Simulation summary

NbNaSe₂ (space group P6₃/mmc, no. 194), biaxially strained by +1.2% in the (0001) plane
functional: DFT (PBEsol)
lattice constant a: 3.559 Å
length of lattice vector c: 14.77 Å
density: 5.616 g/cm³
average nearest-neighbor distance: 2.692 Å
d_min(Nb–first shell): 2.617 Å
maximum distance from Nb to its first-shell neighbors: 2.617 Å
lab value: unstrained NbNaSe2 (P63/mmc): a = 3.476, c = 15.366 Å (diffraction)

Hf3TiAl2C2 (space group P3m1)
functional: DFT (r2SCAN)
lattice constant a: 3.215 Å
length of lattice vector c: 14.18 Å
density: 8.650 g/cm³
average nearest-neighbor distance: 2.398 Å